Computed values

compound & symmetry & system & experimental value & method & computed lowest direct bandgap [eV] \\
\hline
Ca6GeO8 & Fm-3m & on the lattice of Sr6GeO8 & - & WC & 2.193 \\
Zn2CdS2Se & #160 & - & - & M06-SX & 1.840 \\
Zr2TeSe6 & #12 & - & - & vdW-DF-cx & 0.639 \\
beta-PbO & - & (100) in-plane biaxial strain of +0.5% & unstrained PbO (P4/nmm): smallest direct gap = 2.84 eV (300 K, optical absorption) & HSE06 hybrid DFT & 3.269 \\